| Crystal | Symmetry | System | Theory | Remark | Volume [Å³/atom] | experiment |
|---|---|---|---|---|---|---|
| EuPb3 | Pm-3m, no. 221 | - | SevenNet-0 (machine-learned potential) | not the ground state | 30.9 | volume 29.74 Å³/atom (diffraction) |
| CdI2-type PtSe2 | - | -1% biaxial strain in the (0001) plane | rev-vdW-DF2 | - | 20.9 | unstrained PtSe2 (P-3m1): volume 20.18 Å³/atom (diffraction) |
| RuTa | P4/mmm, no. 123 | started as P4/mmm | PET-OMAD-S (machine-learned potential) | - | 15.5 | volume 15.37 Å³/atom (diffraction) |
| MoNTa | P4/nmm, no. 129 | -2.25% biaxial strain in the (110) plane | r2SCAN | - | 12.0 | unstrained MoNTa (P4/nmm): volume 12.34 Å³/atom (diffraction) |
| C4Ta2TiV | C2/m, no. 12 | - | PBEsol | - | 10.2 | - |
| BGaNP | P-6m2, no. 187 | - | PBE+D3 | - | 15.6 | - |
| HfPtSi | Pnma, no. 62 | - | CHGNet 0.3.0 (machine-learned potential) | doubtful: it relaxed to a cell whose proportions differ from the given one's by over 8% | 16.5 | volume 15.91 Å³/atom (diffraction) |
| GePb | R3m, no. 160 | - | r2SCAN | - | 32.1 | - |
| GeLi8O6 | P6_3cm, no. 185 | - | rigid-ion Morse (force field) | - | 9.6 | volume 9.37 Å³/atom (diffraction) |
| Ge5P8Si | Pm, no. 6 | - | PBEsol | - | 22.2 | - |
| C4GeSi5 | R3m, no. 160 | - | rev-vdW-DF2 | - | 12.4 | - |
| MoAl2 | I4/mmm | - | PBE | - | 15.5 | - |